Crystal & Space group & Theory & Bulk modulus K [GPa] & measured \\
\hline
glaserite-type K$_{3}$NaSe$_{2}$O$_{8}$ & - & SevenNet-0+D3(BJ) (machine-learned potential) & 34 & - \\
Mn$_{6}$FePtN$_{2}$ & P4/mmm & PET-OMat-S (machine-learned potential) & 98 & - \\
diamond-cubic Ge & Fd$\bar{3}$m & DFT-PBEsol & 68 & bulk modulus = 77.2 GPa (diamond, 298 K) \\
Hg$_{2}$Cd$_{2}$S$_{3}$Se & P3m1 & DFT-PBEsol & 58 & - \\
CoPtAl$_{2}$ & Fm$\bar{3}$m & DFT-PBE & 175 & - \\
MgAg2Cd & Fm-3m & PET-OMat-S (machine-learned potential) & 68 & - \\
hexagonal Lu$_{2}$O$_{3}$ & - & DFT-PBE & 149 & Lu2O3 (Ia-3): bulk modulus = 144 GPa (powder, equation of state) \\
Ga$_{2}$SbP$_{2}$As & Imm2 & DFT-PBEsol & 50 & - \\
rock-salt ScSe & - & DFT-PBE & 82 & - \\
HfZr3Mo2N6 & P-3m1 & PET-MAD-S 1.6 (machine-learned potential) & 256 & - \\
rutile GeO2 & P42/mnm & DFT-PBE & 191 & bulk modulus = 257.6 GPa (rutile, ultrasonics) \\
Hg$_{4}$Zn$_{4}$S$_{5}$Se$_{3}$ & Cm & Stillinger-Weber (force field) & 69 & - \\
Ba$_{2}$HfZrO$_{6}$ & P4/mmm & SevenNet-l3i5 (machine-learned potential) & 153 & - \\
BiNbO4 & Cmmm & SevenNet-l3i5 (machine-learned potential) & 141 & - \\
SnSi3C4 & P-43m & DFT-r2SCAN & 201 & - \\
YSc2Ga2N5 & R3m & PET-OMat-S (machine-learned potential) & 181 & - \\
Sc5AlN6 & C2/m & DFT-PBEsol & 217 & - \\
MnFePtCo$_{9}$ & P3m1 & PET-OMat-S (machine-learned potential) & 148 & - \\
rock-salt AgBr & - & PBE+D3 & 44 & bulk modulus = 40.6 GPa (rock salt, single crystal, from stiffness constants) \\
TiSi3O8 & P2/m & DFT-PBE & 251 & - \\
PF$_{4}$Br & P4/nmm & PET-MAD-S 1.6 (machine-learned potential) & 14 & - \\
Sc$_{2}$InGaSe$_{6}$ & P$\bar{6}$m2 & MACE-MPA-0 (machine-learned potential) & 55 & - \\
GaAlAsSb & R3m & PET-OMat-S (machine-learned potential) & 55 & - \\
L12 NiPt3 & Pm-3m & PET-OMat-S (machine-learned potential) & 224 & - \\